DFT results

With r²SCAN+rVV10, we obtain for Fr2SrCdAt6 (space group P21/c) a V/N of 47.2 Å³/atom.
Calculations on La2CoN2 (space group I4/mmm) with DFT-r2SCAN yield a formation energy with respect to competing phases of 57 meV/atom and a DOS at the Fermi level of 0.34 per eV per atom.
Calculations on AlPO4 (space group P21) with r²SCAN0 yield a theoretical E_g^dir of 8.57 eV, a mass density of 2.19 g/cc and a formation energy with respect to competing phases of 7 meV/atom. Experiment gives AlPO4 (phase not stated) a density of 2.59 g/cm³ (288 to 298 K).
Calculations on MnBe2 (space group Fd-3m) with DFT-r2SCAN yield a V/N of 9.3 Å³/atom.
With DFT-r2SCAN, we obtain for ScTh2N3Se (space group R3m) a V/N of 17.9 Å³/atom.
Calculations on RuV2O6 (space group P-1) with r²SCAN+U yield a formation enthalpy of -2.07 eV per atom.
Calculations on Ag3Sn6As (space group P2/m) with DFT-r2SCAN yield a mass density of 6.57 g/cc, a formation energy with respect to competing phases of 60 meV/atom, an atomization energy per atom of 3.06 eV per atom and a DOS at the Fermi level of 0.17 per eV per atom.
Calculations on Nb3InBi (space group I4mm) with r²SCAN+rVV10 yield a formation enthalpy of 0.10 eV per atom.
With DFT-HSE06, we obtain for CsK2LiGe2Si2 (space group Pnma) a theoretical E_g^dir of 1.95 eV and a theoretical E_g^SOC of 1.94 eV.
Calculations on CoPdAs (space group P-62m) (double counting: fixed, bands: r2scan, kelvin: 600) with r²SCAN+DMFT at 600 K with a fixed double counting, paramagnetic yield a DMFT-calculated electronic gap of the paramagnet of 0.0 eV, a DMFT mass enhancement 1/Z of 1.36, a Sommerfeld parameter γ per f.u. in dynamical mean-field theory (DMFT) of 3.2 mJ/(mol K²), a largest screened local moment along one axis from paramagnetic DMFT of 0.14 μB and a largest single-axis instantaneous local moment from dynamical mean-field theory of 1.40 μB.
With Boltzmann equation in r²SCAN+rVV10, we obtain for RbTlGe2Te3 (space group P2_13) (temperature: 300) a mean relative phonon linewidth at 300 K (BTE, r2SCAN) of 11.00 %.
Calculations on AgZn2InSe4 (space group P3m1) with r²SCAN+rVV10 yield a V/N of 22.5 Å³/atom.
Calculations on Ni2Al3Si (space group P4/nmm) with DFT-r2SCAN yield a V/N of 14.4 Å³/atom.
Calculations on vaesite (NiS2) (u: 13.0, double counting: fixed, kelvin: 600) with PBEsol+DMFT at 600 K with U = 13 eV and a fixed double counting, paramagnetic yield a DMFT mass enhancement 1/Z of 2.10, a Sommerfeld parameter γ per f.u. in dynamical mean-field theory (DMFT) of 8.6 mJ/(mol K²), a largest screened local moment along one axis from paramagnetic DMFT of 0.50 μB and a largest single-axis instantaneous local moment from dynamical mean-field theory of 1.11 μB.
Calculations on ErYO2(SeO4) (space group Cc) with r²SCAN+rVV10 yield a mass density of 6.62 g/cc and a formation energy with respect to competing phases of 0 meV/atom.
With r²SCANh, we obtain for LaTaTcO6 (space group F-43m) a total magnetic moment per atom of 0.00 μ_B/atom.
With DFT-r2SCAN, we obtain for NaZnAs (space group P4/nmm) a bulk elastic modulus of 44 GPa.
Calculations on Al6MoO12 (space group R-3) with DFT-HSE06 yield a HSE06 Young's modulus of 413 GPa, a G_HSE06 of 168 GPa and an incompressibility of 258 GPa.
With DFT-r2SCAN, we obtain for Zr2Si (space group P-62m) a V/N of 19.8 Å³/atom. Experimentally, Zr2Si (I4/mcm) has a volume of 19.29 Å³/atom (diffraction).
With r²SCAN+rVV10, we obtain for MgNi5As4 (space group C2/m) a V/N of 13.9 Å³/atom.
Calculations on the (1 1 1) surface plane of CrTa17N9 (space group Cm) with DFT-r2SCAN yield a specific surface energy of 2.95 J/m^2.
With PBEsol+DMFT at 600 K, we obtain for CrIr2MoO10 (space group P1) (double counting: following, bands: pbesol, kelvin: 600) a proportion of states on the magnetic ions at the poorer edge of the DMFT band gap, defined as 0 if the gap is absent or set by a broad band of 0.00 %.
Calculations on the (2 1 1) surface plane of Mo2TcB2 (space group P4/mbm) with DFT-r2SCAN yield a specific surface energy of 2.82 J/m^2.
Calculations on ScGaN2 (space group P3m1) with DFT-HSE06 yield a theoretical band-gap energy of 3.71 eV.
With DFT-r2SCAN, we obtain for LaFeAlGe2 (space group P3m1) a theoretical band-gap energy of 0.00 eV.
Calculations on Lu6Mo2CrFe9 (space group P-3m1) with DFT-r2SCAN yield a formation enthalpy of 0.00 eV per atom.
With DFT-r2SCAN, we obtain for GdTaB4 (space group Pbam) a mass density of 9.53 g/cc, a formation energy with respect to competing phases of 88 meV/atom, an atomization energy per atom of 6.78 eV per atom and a DOS at the Fermi level of 0.14 per eV per atom.
With r²SCAN+rVV10, we obtain for ZnMn2SiS5 (space group Cmm2) a V/N of 20.7 Å³/atom.
Calculations on the (1 2 0) surface plane of Zr4Ru (space group I4/m) with DFT-r2SCAN yield a specific surface energy of 1.77 J/m^2.
With r²SCAN+U, we obtain for Ni3SiO5 (space group Pnma) a mass density of 5.06 g/cc and a formation energy with respect to competing phases of 61 meV/atom.
With DFT-r2SCAN, we obtain for TlGeSe3 (space group P-1) a total magnetic moment per atom of 0.00 μ_B/atom.
With the learned potential PET-MAD, at its own relaxed structure and not DFT's, we obtain for Rh3Se2O8 (space group R-3m) a MLIP-relaxed volume of 13.30 Å³/atom, a MLFF-predicted E_form after MLFF relaxation of -0.639 eV per atom and a ML-potential decomposition energy (negative if stable, all structures relaxed with the same potential) of 197 meV/atom.